V2CrMn (space group P4/mmm, No. 123) by HISS => Debye temperature (elastic) 421.9 K
UCoP2 (space group I4/mmm, No. 139) by GGA-PBEsol => transverse sound velocity vt of the polycrystalline aggregate 2.782 km/s, Debye temperature (elastic) 373.9 K
MgAg2SiSSe3 (space group Cm, No. 8) by HSE06 hybrid DFT => calculated band gap 1.93 eV
SrCa3Cu4 (space group P3m1, No. 156) by GGA-PBEsol => average volume per atom 26.6 A^3/atom
TaCr2C2 (space group R-3m, No. 166) by MACE-MPA-0 (machine-learned potential) => heat of formation -0.26 eV/atom
Ru6Al5Sn (space group Cmmm, No. 65) by r2SCAN meta-GGA => heat of formation -0.61 eV/atom
CdCu8 (space group I4/mmm) by DFT-LDA (remark: doubtful: it includes the strain energy of another functional's geometry) => heat of formation 0.04 eV/atom
Ti2Mn4Al3 (space group P-3m1, No. 164) by PET-OMat-S (machine-learned potential) => shear modulus (VRH average) 74.87 GPa, Young's modulus E in the Hill approximation 191.9 GPa, c11 256.9 GPa, c12 100.6 GPa, c13 74.52 GPa, c33 304.1 GPa
Fe2Ni7 (space group P-31m, No. 162) by r2SCAN meta-GGA => net magnetization 0.36 μ_B/atom
Nb2Ru5Al (space group Pmmm) by PET-OMat-S (machine-learned potential) => heat of formation -0.25 eV/atom
AgFeSnSe4 (space group Imma, No. 74) by GGA-PBEsol => net magnetization 0.14 μ_B/atom
In4GaB2N7 (space group Imm2, No. 44) by HSEsol => calculated band gap 1.26 eV
Ce2AgAuSi2 (space group P3m1, No. 156), uniaxially strained by -3% along [1-100] by GGA-PBEsol => average volume per atom 21.0 A^3/atom
TiMo2Ni (space group R-3m, No. 166) by HSE06 hybrid DFT => calculated band gap 0.00 eV
Ag2CuAl6 (space group Immm, No. 71) by r2SCAN+rVV10 => N(E) within ~0.2 eV of EF 0.280 states/eV per atom
LuZrInAl (space group P4mm, No. 99) by PET-OMAD-S (machine-learned potential) (remark: without LO-TO splitting) => highest Γ-point phonon frequency 282 cm-1
CuZnS2O8 (space group C2/m, No. 12) by r2SCAN meta-GGA => calculated band gap 0.65 eV
Ni5GaSe2 (space group I4/mmm, No. 139) by TASK => N(E) within ~0.2 eV of EF 0.520 states/eV per atom
MgScInSiO6 (space group R3, No. 146) by HSE06 hybrid DFT => calculated min. direct gap 5.244 eV
Au2LiSb (space group P4/mmm, No. 123) by DFT-LDA => calculated band gap 0.00 eV
CoPt2Cu2 (space group P-3m1), +1.2% uniaxial strain along [0001] by PET-OMat-S (machine-learned potential) => strain-induced change in total energy 1.465 meV per atom, uniaxial tensile stress (negative in compression) 2.905 GPa
NbC (space group P-6m2, No. 187), uniaxially strained by +1.6% along [0001] by BEEF-vdW => N(E) within ~0.2 eV of EF 0.855 states/eV per atom, Fermi velocity averaged over the Fermi surface 3.536 10⁵ m/s, strain-induced change in total energy 5.538 meV per atom, uniaxial tensile stress (negative in compression) 9.622 GPa
MoCoFe2 (space group P4/mmm, No. 123) by GGA-PBEsol => calculated band gap 0.00 eV
CaTcF6 (space group R-3, No. 148) by DFT-LDA (remark: doubtful: the average over energy may be far from the value at the Fermi level itself, and can even change the other way) => N(E) within ~0.2 eV of EF 1.864 states/eV per atom
Y3Pd2Mg4 (space group C2/m) by r2SCAN meta-GGA => ⟨dNN⟩ (Mg site, 3-fold coordination) 2.992 Å
CoPtSe4 (space group P1, No. 1) by rVV10 => heat of formation -0.31 eV/atom
ZrNi2Si3 (space group I4/mmm, No. 139) by vdW-DF-cx => N(E) within ~0.4 eV of EF 0.382 states/eV per atom
A15 Nb3Ir by SOGGA => Poisson's ratio (Voigt–Reuss–Hill average) 0.300, longitudinal sound speed in the polycrystalline material 5.800 km/s, transverse sound velocity vt of the polycrystalline aggregate 3.101 km/s, Debye temperature (elastic) 404.9 K; vs measured: Debye temperature 377 K (calorimetric, specific heat)
HfZrPtS3Se3 (space group Cm, No. 8) by HSE06+D3(BJ) => calculated min. direct gap 1.457 eV, median energy of optical transitions 3.941 eV
Cs2RbIrF6 (space group I4/m) by v2-sregTM => calculated band gap 2.84 eV
Ga5As2Sb3 (space group R3m), +0.75% biaxial strain in the (0001) plane by r2SCAN meta-GGA => N(E) within ~0.2 eV of EF 0.025 states/eV per atom, strain-induced change in total energy 1.124 meV per atom, average of the two in-plane principal stresses (tension taken as positive) 0.979 GPa
GaAlPAs (space group Pmm2, No. 25), (100) plane strained biaxially by +1.5% by GGA-PBEsol (remark: doubtful) => orientationally averaged electronic relative permittivity εr,∞ 10.65, orientationally averaged refractive index in the long-wavelength limit 3.263